Calculated properties

Measurements on CH4N2O (P-421m) at ambient pressure find a volume of 9.11 Å³/atom (293 K, diffraction). When urea (CH<sub>4</sub>N<sub>2</sub>O) (P-42<sub>1</sub>m) (pressure: 1 GPa) is calculated with rVV10, the volume per atom is 8.5 Å3/atom.
Experiment gives Bi (R-3m) a volume of 34.99 Å³/atom (4 K, diffraction). We ran WC on simple cubic bismuth and found that its volume per atom is 33.6 Å3/atom.
We ran rVV10 on Xe (xenon) (Im-3m) (pressure: 4 GPa) and found that its volume per atom is 41.7 Å3/atom.
We ran rMS-RPBEl on Ta2Mn3Al (P4/mmm) and found that its volume per atom is 13.6 Å3/atom.
When Ni<sub>4</sub>Zr<sub>2</sub>HfGe<sub>4</sub> (Immm) (uniaxially strained by -1% along [100]) is calculated with r2SCAN, the volume per atom is 14.8 Å3/atom.
We ran r2SCAN+D3(BJ) on SnBr<sub>2</sub>I<sub>2</sub> (C2/c) (pressure: 1.5 GPa) and found that its volume per atom is 36.2 Å3/atom.
We ran SG4 on TiSi (titanium monosilicide) (P4/mmm) and found that its volume per atom is 14.1 Å3/atom.
We ran PBEsol on PtIrZn<sub>6</sub> (P4/mmm) and found that its volume per atom is 13.6 Å3/atom.
We ran HSE06+D3 on Kr (Im-3m) (remark: doubtful: two programs disagree under rVV10) and found that its volume per atom is 55.5 Å3/atom.
When ordered PbCd<sub>0.5</sub>Zn<sub>0.5</sub>Se<sub>2</sub> (Pm) is calculated with HSE06, the volume per atom is 32.1 Å3/atom.
When Hg2Zn3S5 (R3m) (-2% uniaxial strain along [1-100]) is calculated with PBEsol, the volume per atom is 21.4 Å3/atom.
When Cd<sub>3</sub>Rh<sub>2</sub> (P-3m1) is calculated with HSE06, the volume per atom is 19.0 Å3/atom.
When InFeY (C2/m) (pressure: 6 GPa) is calculated with HSE06 (remark: doubtful: it relaxed to a cell whose proportions differ from the given one's by over 8%), the volume per atom is 21.1 Å3/atom.
We ran LDA on PtPdRb<sub>2</sub>O<sub>4</sub> (Amm2) (-1.2% (100) biaxial strain) and found that its volume per atom is 19.2 Å3/atom.
Experimentally, Fe2Zr (Fd-3m) has a volume of 14.83 Å³/atom (diffraction). When C15 Fe<sub>2</sub>Zr (Fd-3m) is calculated with PBEsol, the volume per atom is 13.8 Å3/atom.
We ran PBEsol on Li<sub>8</sub>AuCu (I4<sub>1</sub>/a) (+1% (001) biaxial strain) and found that its volume per atom is 16.0 Å3/atom.
We ran PET-OMat-S (machine-learned potential) on PdSn5Sb4 (I4/mmm) and found that its volume per atom is 27.9 Å3/atom.
We ran PBEsol on Ir<sub>10</sub>VTa (Imm2) (+1.2% (001) biaxial strain) and found that its volume per atom is 14.4 Å3/atom.
We ran LDA on FeKO<sub>3</sub> (Pm-3m) (parallel spin alignment) and found that its volume per atom is 10.2 Å3/atom.
When SnAuSb (P-43m) is calculated with r2SCAN, the volume per atom is 26.0 Å3/atom.
We ran PET-OMat-S (machine-learned potential) on Na2SnMoN4 (I-4) and found that its volume per atom is 15.8 Å3/atom.
We ran r2SCAN on ScCsSe2O8 (P-3m1) and found that its volume per atom is 18.9 Å3/atom.
When NbCsRb<sub>2</sub>O<sub>4</sub> (Aem2) is calculated with MACE-MPA-0 (machine-learned potential), the volume per atom is 26.0 Å3/atom.
We ran r2SCAN+D3(BJ) on PtVTiS<sub>6</sub> (Cm) and found that its volume per atom is 18.6 Å3/atom.